{"compound": "Cs2PdI6 (cesium palladium iodide)", "space_group": "I4/mmm, No. 139", "method": "PBE", "formation enthalpy [eV per atom]": -0.92}
{"compound": "TaMoS2Se2", "space_group": "P-6m2, No. 187", "method": "r2SCAN", "remark": "doubtful: it includes the strain energy of another functional's geometry", "formation enthalpy [eV per atom]": -0.90}
{"compound": "β-InSe", "space_group": "P63/mmc", "system": "at 1.5 GPa", "method": "MACE-MPA-0+D3(BJ) (machine-learned potential)", "remark": "without LO-TO splitting", "ω_max(Γ) [cm⁻¹]": 230, "measured": "InSe (P63/mmc) at ambient pressure: highest zone-centre phonon 227 cm⁻¹ (micro-Raman at room temperature)"}
{"compound": "CuAu-ordered Ga0.5Al0.5N", "space_group": "P-4m2, No. 115", "system": "-3% uniaxial strain along [001]", "method": "PET-OMat-S (machine-learned potential)", "elastic strain energy [meV/atom]": 5.460, "uniaxial stress (+ tensile, − compressive) [GPa]": -4.999}
{"compound": "CdInAlSe4 (cadmium indium aluminum selenide)", "system": "isolated sheet", "method": "PBE", "electron affinity χ [eV]": 4.56}
{"compound": "cubic CsPbBr3", "space_group": "Pm-3m", "system": "-1% biaxial strain in the (111) plane", "method": "PBE", "lattice parameter a [angstrom]": 5.992, "calculated density [g/cm³]": 4.476, "mean NN distance [angstrom]": 3.238, "shortest Pb nearest-neighbour distance [angstrom]": 2.996, "longest Pb–X distance (X = first-shell neighbor) [angstrom]": 2.996, "strain component in the direction normal to (111) [%]": 1.314, "measured": "unstrained CsPbBr3 (cubic perovskite, Pm-3m): a = 5.874 Å; unstrained CsPbBr3 (orthorhombic, Pnma): density 4.86 g/cm³"}
{"compound": "CoCuGe2 (cobalt copper germanide)", "space_group": "Pmn2_1, No. 31", "method": "r2SCAN", "remark": "doubtful: it includes the strain energy of another functional's geometry", "formation enthalpy [eV per atom]": 0.05}
{"compound": "ordered In1.5Ga0.5S3", "space_group": "R3, No. 146", "method": "MACE-MPA-0 (machine-learned potential)", "bulk modulus B_0 [GPa]": 77}
{"compound": "BaSrF4", "space_group": "R-3m", "method": "PW91", "atomic volume [Å³ per atom]": 18.5}
{"compound": "PtNi3Si8", "space_group": "P4/mmm", "method": "revTPSS", "N(E) within ~0.4 eV of E_F [states/eV per atom]": 0.305}
{"compound": "TiTaGe2Si2", "space_group": "F222, No. 22", "method": "PBE+SOC", "N(E) within ~0.2 eV of E_F [states/eV per atom]": 0.289}
{"compound": "Mg2TiGeO6", "space_group": "R3, No. 146", "method": "PBEsol", "atomic volume [Å³ per atom]": 10.0}
{"compound": "chalcopyrite CuGaTe2", "space_group": "I-42d", "method": "PET-MAD-S 1.6 (machine-learned potential)", "atomic volume [Å³ per atom]": 27.4}
{"compound": "ordered In0.5Al0.5N", "space_group": "P3m1, No. 156", "system": "+1% biaxial strain in the (0001) plane", "method": "PBEsol", "atomic volume [Å³ per atom]": 13.2}
{"compound": "ordered Sn0.5Si0.5O2", "space_group": "P2_1/c, No. 14", "system": "+2.4% biaxial strain in the (001) plane", "method": "rigid-ion Morse (force field)", "elastic strain energy [meV/atom]": 14.52, "mean in-plane stress σ_∥ (positive = tensile) [GPa]": 8.664}
{"compound": "ordered Sn0.25Ge0.75", "space_group": "P-6m2, No. 187", "method": "B3PW91", "remark": "doubtful", "theoretical minimum direct band gap [eV]": 0.442}
{"compound": "InBr (indium bromide)", "space_group": "Cmcm, No. 63", "system": "-2% uniaxial strain along [100]", "method": "rev-vdW-DF2", "lowest Γ-point phonon frequency excluding acoustic modes (imaginary reported as negative) [cm⁻¹]": 26.41}
{"compound": "CaRuO2Te", "space_group": "P4/mmm, No. 123", "method": "PBE", "N(E) within ~0.2 eV of E_F [states/eV per atom]": 0.669}
{"compound": "ordered In0.5Sc0.5N", "space_group": "P4/mmm, No. 123", "system": "on the lattice of YScN2", "method": "PBEsol", "remark": "without LO-TO splitting", "ω_max(Γ) [cm⁻¹]": 466}
{"compound": "IrPdNi2Si4 (iridium palladium nickel silicide)", "space_group": "Pm, No. 6", "system": "-1% biaxial strain in the (010) plane", "method": "PBEsol", "lattice parameter a [angstrom]": 5.205, "lattice parameter b [angstrom]": 3.448, "lattice parameter c [angstrom]": 5.838, "calculated density [g/cm³]": 8.374, "mean NN distance [angstrom]": 2.325, "shortest Ni nearest-neighbour distance [angstrom]": 2.268}
{"compound": "ilmenite-type NaNbO3", "space_group": "R-3", "method": "PBE", "atomic volume [Å³ per atom]": 13.3, "measured": "volume 12.83 Å³/atom (diffraction)"}
{"compound": "Cr2PBr2I", "space_group": "Pmm2, No. 25", "method": "r2SCAN+rVV10", "N(E) within ~0.2 eV of E_F [states/eV per atom]": 0.263, "spin polarization P close to the Fermi level [%]": 100, "maximum site-projected spin moment [μB]": 3.418}
{"compound": "HfGeZrTiO8", "space_group": "I-4, No. 82", "system": "+1.6% biaxial strain in the (001) plane", "method": "r2SCAN", "directionally averaged hole effective mass (harmonic mean) [m_0]": 2.319, "elastic strain energy [meV/atom]": 7.395, "mean in-plane stress σ_∥ (positive = tensile) [GPa]": 7.422}
{"compound": "TiTaC2 (titanium tantalum carbide)", "space_group": "R-3m, No. 166", "method": "PBEsol", "atomic volume [Å³ per atom]": 10.5}
{"compound": "ZrVSi2 (zirconium vanadium silicide)", "space_group": "Immm, No. 71", "method": "vdW-DF-cx", "lowest Γ-point phonon frequency excluding acoustic modes (imaginary reported as negative) [cm⁻¹]": 97.31}
{"compound": "Pb2NbZrO6", "space_group": "P4/mmm", "system": "-1.5% biaxial strain in the (001) plane", "method": "PET-MAD-S 1.6 (machine-learned potential)", "atomic volume [Å³ per atom]": 13.5}
{"compound": "Sr2Ni2Zn5F18 (strontium nickel zinc fluoride)", "space_group": "P-1, No. 2", "method": "r2SCAN", "net spin moment [μB/atom]": 0.15}
{"compound": "trirutile Cr2TeO6", "method": "PBE", "remark": "not the ground state", "atomic volume [Å³ per atom]": 10.7, "measured": "volume 10.35 Å³/atom (diffraction)"}
{"compound": "Ni-Ga-Sn compound Ni3Ga2Sn2", "space_group": "Cm, No. 8", "system": "+2% uniaxial strain along [100]", "method": "PW91", "theoretical band gap [eV]": 0.00}
{"compound": "GeSnO3", "space_group": "Pm-3m", "method": "r2SCAN", "atomic volume [Å³ per atom]": 12.9}
{"compound": "GePbCSn", "space_group": "P3m1, No. 156", "method": "rev-vdW-DF2", "atomic volume [Å³ per atom]": 24.0}
{"compound": "CaCNP", "space_group": "R3m, No. 160", "method": "revPBE", "atomic volume [Å³ per atom]": 21.5}